Simulation summary

Mg2CdO3 (No. 164), constrained to the Mg2ZnO3 lattice
functional: DFT-LDA
calculated lowest direct bandgap: 2.855 eV

CdFeO2 (No. 123)
functional: PET-OMat-S (machine-learned potential)
G_VRH: 33.91 GPa
Hill Young's modulus EH: 93.79 GPa
elastic stiffness c11: 182.1 GPa
elastic stiffness c12: 90.81 GPa
elastic stiffness c13: 122.6 GPa
elastic stiffness c33: 167.5 GPa

Ti2CN (No. 65), shear strain of +4.5% between the [100] and [010] directions
functional: DFT-LDA
calculated bandgap energy: 0.0 eV

GeSi5N8 (Pm), -3.6% biaxial strain in the (001) plane, other dimensions held
functional: HSE06@PBE
calculated lowest direct bandgap: 6.073 eV

IrPt2NiSi4 (No. 6)
functional: DFT (PBEsol)
distance from platinum to the closest atom in its first coordination shell: 2.405 Å
d_max from Pt to its first coordination shell: 2.901 Å

2H-SiC (P63mc), -1% uniaxial strain along [11-20]
functional: SevenNet-l3i5 (machine-learned potential)
energy difference ΔE with respect to the unstrained lattice: 1.070 meV per atom
uniaxial normal stress (compression negative): -3.264 GPa

TaNbC (P-3m1), -0.75% biaxial strain in the (11-20) plane
functional: DFT (PBE)
energy difference ΔE with respect to the unstrained lattice: 2.152 meV per atom
⟨σ∥⟩ (tension positive): -3.438 GPa

ZrV2Nb2N5 (No. 44)
functional: MACE-MPA-0 (machine-learned potential)
cell volume per atom: 10 Å3/atom

Cr2OTeCl2 (No. 25), constrained to the Cr2OTeBr2 lattice
functional: rev-vdW-DF2
DOS within ~0.2 eV of EF: 0.605 states/eV per atom
spin polarization near the Fermi level: 90.16 %
largest atomic spin magnetic moment: 3.577 μB

Mn6O (No. 162), +1.5% axial strain in the [0001] direction
functional: DFT (PBEsol)
DOS within ~0.2 eV of EF: 1.204 states/eV per atom
energy difference ΔE with respect to the unstrained lattice: 2.215 meV per atom
uniaxial normal stress (compression negative): 4.310 GPa

W4SeTe7 (Pm), +3% biaxial strain in the (001) plane, other dimensions held
functional: DFT-LDA
DOS within ~0.4 eV of EF: 0.314 states/eV per atom
energy difference ΔE with respect to the unstrained lattice: 28.18 meV per atom
⟨σ∥⟩ (tension positive): 5.873 GPa

ordered Ga0.5Al0.5As (No. 156), P3m1-type order, 33% pairs of dissimilar atoms
functional: SevenNet-l3i5 (machine-learned potential)
cell volume per atom: 24 Å3/atom

BaFe2Ge2O8 (No. 165)
functional: PBE+U
cell volume per atom: 17 Å3/atom

LiInO2 (I41/amd), -2.4% biaxial strain in the (001) plane
functional: PBE+D3
cell volume per atom: 11 Å3/atom

theta-CuGa2 (P4/mmm), +1.5% biaxial strain in the (001) plane
functional: DFT-LDA
lowest zone-center optical phonon frequency (negative if imaginary): 75.56 cm-1

WS3 (P6/mmm), at 3 GPa
functional: GFN1-xTB (tight binding)
DOS within ~0.4 eV of EF: 0.293 states/eV per atom

rock-salt tantalum(IV) carbide (No. 225), +1.5% axial strain in the [111] direction
functional: DFT (PBE)
calculated bandgap energy: 0.0 eV

ordered Ga0.5Al0.5N (No. 8), (001) plane strained biaxially by +2.4%
functional: DFT (PBE)
cell volume per atom: 12 Å3/atom

RuNiAl2 (P4/mmm), +3% shear strain between [100] and [001]
functional: MACE-MPA-0 (machine-learned potential)
remark: without LO-TO splitting
maximum zone-center phonon frequency (no LO-TO splitting): 377 cm-1

ordered Cd0.2Hg0.8S (No. 44)
functional: Stillinger-Weber (force field)
compression modulus: 67 GPa

Zr2RhAuSn2 (R3m)
functional: MACE-MPA-0 (machine-learned potential)
elastic stiffness c44: 44.82 GPa
isotropic Poisson ratio (VRH): 0.318
polycrystalline P-wave velocity: 4.505 km s⁻¹
transverse elastic wave velocity in the polycrystal: 2.326 km s⁻¹
Debye characteristic temperature from elastic data: 275.6 K

tausonite (strontium titanium trioxide), at a pressure of 6 GPa
functional: revPBE
electron band mass: 0.58 m₀
measured: SrTiO3 (Pm-3m): electron mass = 1.5 mₑ (a cyclotron mass, at a low temperature, by quantum oscillations, on electron-doped single crystals)

AuMnAs (No. 129)
functional: DFT (PBEsol)
remark: not the ground state; doubtful
DOS within ~0.2 eV of EF: 0.464 states/eV per atom

Ta2NbN3 (R32), -1.6% biaxial strain in the (10-10) plane
functional: r2SCAN meta-GGA
cell volume per atom: 11 Å3/atom